First-principles data

compound & space group & method & theoretical energy band gap [eV] & experiment \\
\hline
LaVO4 & P4/nbm & DFT-HSE06 & 4.05 & LaVO4 (P21/c): optical gap = 3.4 eV (roughly, from a Tauc plot that assumes an indirect gap, at room temperature, by diffuse reflectance, on a polycrystal) \\